First-principles data

coesite (silicon(IV) oxide) by DFT-PBEsol (remark: without LO-TO splitting) → highest zone-center phonon 1203 cm-1 [experiment: SiO2 (P42/mnm): highest zone-centre phonon = 966.2 cm⁻¹ (Raman)]
D03 triiron aluminide, under an applied pressure of 10 GPa by WC → volume 10.9 Å³/atom
SnSi₉ (space group R3m, No. 160) by GFN1-xTB (tight binding) → bulk modulus 79 GPa
ScYO₃ (space group C2/m, No. 12) by SevenNet-0+D3(BJ) (machine-learned potential) → volume 13.6 Å³/atom
Mo₂SSe₃, ultrathin sheet, in-plane εxx = εyy = +1.6% by HSE06@PBE → computed smallest direct gap 1.749 eV
TaAl3 (space group Cmmm) by EAM (force field) (remark: doubtful: it relaxed to a cell whose proportions differ from the given one's by over 8%) → lowest optical phonon at the zone centre (negative if imaginary) -56.02 cm⁻¹
Mo₈N₅ (space group P4̄m2, No. 115) by r2SCAN+rVV10 (remark: doubtful: it includes the strain energy of another functional's geometry) → formation energy -0.39 eV/atom
Zn₂Si₂C₃ (space group R3m, No. 160) by SevenNet-l3i5 (machine-learned potential) (remark: without LO-TO splitting) → highest zone-center phonon 830 cm-1
MgS (magnesium monosulfide) (space group P6₃mc, No. 186) by DFT-PBE → electron effective mass 0.26 m_e
LiBeAs (space group P4/nmm, No. 129), +1% axial strain in the [100] direction by PET-OMat-S (machine-learned potential) (remark: without LO-TO splitting) → highest zone-center phonon 550 cm-1
Mg2CdZnO4 (space group P4mm), +1.6% uniaxial strain along [110] by PW91 → energy relative to the unstrained cell 1.405 meV/atom, uniaxial stress, positive in tension 2.583 GPa
Sn₄Si₄C₅Ge₃ (space group P3m1, No. 156) by optB88-vdW → density of states within about 0.4 eV of the Fermi level 0.188 states/eV per atom